## Co3Se4 (C2/m)
DFT-PBE results
maximum local magnetic moment: 0.89 Bohr magnetons
Js: 0.13 T
spin polarization ratio at the Fermi energy (absolute value): 24 %
ferromagnetic stabilization energy relative to the lowest competing magnetic order: -1 meV per magnetic atom

## CrPS₄ (C2/m)
r2SCAN+rVV10 results
maximum local magnetic moment: 2.72 Bohr magnetons
Js: 0.00 T
ferromagnetic stabilization energy relative to the lowest competing magnetic order: -1 meV per magnetic atom
measured: ordered moment 2.8 μB (for Cr, 3 K, neutron powder diffraction)